{"compound": "CaSnO₃", "space_group": "I4/mcm", "lab value": "CaSnO3 (Pm-3m): volume 10.97 Å³/atom (diffraction)", "method": "GAM", "atomic volume [Å³ per atom]": 13.1}
{"compound": "In2Ga3P4As", "space_group": "Cm", "system": "at 2 GPa", "method": "SevenNet-0 (machine-learned potential)", "atomic volume [Å³ per atom]": 22.7}
{"compound": "HfPd₂In", "space_group": "P4/mmm", "system": "[100] axis strained uniaxially by +0.75%", "method": "r2SCAN", "atomic volume [Å³ per atom]": 18.1}
{"compound": "CoAgCu₃", "space_group": "R3m", "system": "(0001) in-plane biaxial strain of -2%", "method": "MACE-MPA-0 (machine-learned potential)", "atomic volume [Å³ per atom]": 12.8}
{"compound": "CaPb₂S₃", "space_group": "P3̄m1", "method": "r²SCAN+SOC", "atomic volume [Å³ per atom]": 25.5}
{"compound": "C₁₀H₄N₂S₂", "space_group": "P2₁/c", "system": "(010) in-plane biaxial strain of +1%", "lab value": "unstrained C10H4N2S2 (P21/c): volume 12.86 Å³/atom (293 K, diffraction)", "method": "r²SCAN+D3(BJ)", "atomic volume [Å³ per atom]": 12.3}
{"compound": "beta′-TaRu", "lab value": "volume 15.37 Å³/atom (diffraction)", "method": "PBEsol", "atomic volume [Å³ per atom]": 15.5}
{"compound": "Ti2N2Se", "space_group": "P63/mmc", "method": "r2SCAN", "atomic volume [Å³ per atom]": 12.8}
{"compound": "Mg₂Zn₅O₇", "space_group": "Imm2", "system": "Imm2 ordering, 48% unlike pairs", "method": "r2SCAN", "atomic volume [Å³ per atom]": 11.8}
{"compound": "ordered Ta₀.₃₇₅Nb₀.₆₂₅N", "space_group": "P6̄m2", "system": "P6̄m2 ordering, 19% unlike pairs", "method": "MACE-MPA-0 (machine-learned potential)", "atomic volume [Å³ per atom]": 10.9}
{"compound": "YSc₂InAs", "space_group": "P4/mmm", "method": "PBEsol", "atomic volume [Å³ per atom]": 26.1}
{"compound": "Fe₃Al", "space_group": "Fm3̄m", "system": "[110] axis strained uniaxially by +0.75%", "method": "MS-B86bl", "remark": "doubtful: the cells may differ in a second way, such as a distortion that only some of them made, so their differences needn't come from the stated change", "atomic volume [Å³ per atom]": 11.7}
{"compound": "Ni4AgSe8", "space_group": "F-43m", "method": "HSE06", "atomic volume [Å³ per atom]": 20.2}
{"compound": "PdAuAg2Bi6", "space_group": "P2", "method": "PBEsol", "atomic volume [Å³ per atom]": 25.6}
{"compound": "CaAt₂", "space_group": "P3̄m1", "method": "PET-MAD-S 1.6+D3(BJ) (machine-learned potential)", "atomic volume [Å³ per atom]": 41.9}
{"compound": "ZnAl4As4Te", "space_group": "R3m", "method": "MACE-MPA-0 (machine-learned potential)", "atomic volume [Å³ per atom]": 24.5}
{"compound": "Ti₃Nb₃Ge₂Si", "space_group": "P6̄2m", "method": "LDA", "atomic volume [Å³ per atom]": 15.7}
{"compound": "Cs₂NpCl₆", "space_group": "Fm3̄m", "method": "r2SCAN", "atomic volume [Å³ per atom]": 34.0}
{"compound": "YPo", "space_group": "P6₃/mmc", "lab value": "YPo (Fm-3m): volume 30.53 Å³/atom (diffraction)", "method": "rev-vdW-DF2", "atomic volume [Å³ per atom]": 31.7}
{"compound": "BaPt3Cu2", "space_group": "P6/mmm", "system": "-2.4% uniaxial strain along [0001]", "method": "r²SCAN+SOC", "atomic volume [Å³ per atom]": 17.8}
{"compound": "Hf5MoCo4", "space_group": "P4/mmm", "method": "PBEsol", "atomic volume [Å³ per atom]": 15.6}
{"compound": "Y₂Pt₃PdGa₂", "space_group": "P3m1", "method": "N12", "atomic volume [Å³ per atom]": 18.3}
{"compound": "Cu₂InBS₄", "space_group": "I4̄", "method": "SevenNet-0 (machine-learned potential)", "atomic volume [Å³ per atom]": 17.6}
{"compound": "CsRbPdC₂", "space_group": "P3m1", "method": "LDA", "atomic volume [Å³ per atom]": 25.7}